Calculated properties

Task: estimate the DFT-PBEsol result for zinc-blende BP (F-43m).
Answer: static relative permittivity 9.4
In experiments on it, the static permittivity is 11.

Q: What does MACE-MPA-0 (machine-learned potential) give for PbTaNb$_{2}$O$_{6}$ (Amm2, #38)?
A: The V/N is 13.5 Å³ per atom.